| compound | symmetry | case | method | remark | average volume per atom [Å^3/atom] | lab value |
|---|---|---|---|---|---|---|
| Ba2PbSnO6 | P4/mmm | -1% uniaxial strain along [110] | PBEsol | - | 15 | - |
| Hf2Ti2C3N | R3m | - | PET-OMAD-S (machine-learned potential) | - | 11 | - |
| PtAl | R-3m | - | r2SCAN | - | 15 | - |
| Hg3PSb | Pmm2 | - | PBE | - | 28 | - |
| Ti2Pt2GeSi | R3m | - | PET-MAD-S 1.6+D3(BJ) (machine-learned potential) | - | 17 | - |
| WZ indium(III) arsenide | - | biaxial ε_∥ = -0.5%, (11-20) plane | LDA | - | 27 | unstrained InAs (F-43m): volume 27.79 Å³/atom (diffraction) |
| NdRh3Ni3As4 | P-6m2 | - | PBE | - | 15 | - |
| NbWAl6 | P4/mmm | under 16 GPa | r2SCAN | - | 14 | - |
| Ga2TeS | P4/mmm | at 4 GPa | PET-OMat-S (machine-learned potential) | - | 21 | - |
| ZnSb2 | Pa-3 | - | PBEsol | - | 24 | - |
| PtTl4 | Im-3m | at 1 GPa | PET-OMAD-S (machine-learned potential) | - | 27 | - |
| PtFe | Pm-3m | under 7.5 GPa | EAM (force field) | - | 12 | PtFe (P4/mmm) at ambient pressure: volume 13.70 Å³/atom (diffraction) |
| Ba2Ca3As2O2 | I4/mmm | - | PET-OMat-S (machine-learned potential) | - | 25 | - |
| shandite-type Ni3In2S2 | - | ε_[0001] = +3%, uniaxial | PET-MAD-S 1.6 (machine-learned potential) | - | 16 | - |
| SrFCl | F-43m | - | PBE | - | 24 | SrFCl (P4/nmm): volume 19.74 Å³/atom (diffraction) |
| YInGa2O6 | P-3m1 | biaxial ε_∥ = +1.5%, (0001) plane | PET-OMAD-S (machine-learned potential) | - | 12 | - |
| Fe2CoPd | P4/mmm | - | r2SCAN | doubtful: it relaxed to a cell whose proportions differ from the given one's by over 8% | 13 | - |
| InAlGa2O6 | Cm | - | LDA | - | 11 | - |
| SnGe | F-43m | -1% biaxial strain in the (110) plane | PET-OMat-S (machine-learned potential) | - | 30 | - |
| Cu6InSn | P4/mmm | biaxial ε_∥ = -0.5%, (001) plane | PBE | - | 14 | - |
| SrAs2O6 | P-31m | - | PBE | - | 13 | - |
| LaLi2In | Fm-3m | under 2 GPa | r2SCAN | - | 22 | - |
| Ge3C | P-6m2 | - | MACE-MPA-0 (machine-learned potential) | - | 18 | - |
| Cd2MnTe3 | Cm | - | PET-OMat-S (machine-learned potential) | - | 35 | - |
| bismuth oxyselenide (Bi2O2Se) | I4/mmm | - | SevenNet-0 (machine-learned potential) | - | 19 | volume 18.49 Å³/atom (diffraction) |
| zirconium germanate (ZrGeO4) | P2_1 | - | LDA | - | 10 | ZrGeO4 (I41/a): volume 10.41 Å³/atom (diffraction) |
| Cd3SeTe2 | P3m1 | - | Stillinger-Weber (force field) | - | 32 | - |
| MgZnO2 | R-3m | biaxial ε_∥ = -0.8%, (0001) plane | rigid-ion Morse (force field) | - | 9 | - |
| ilmenite zinc metastannate | - | - | PET-MAD-S 1.6 (machine-learned potential) | - | 11 | - |
| RuNiCu3 | I4mm | - | PBE | - | 12 | - |
| CoNi3Si4 | Pm | ε_[010] = +3%, uniaxial | PBEsol | - | 12 | - |
| Pb4S2SeTe | P3m1 | - | LDA | - | 34 | - |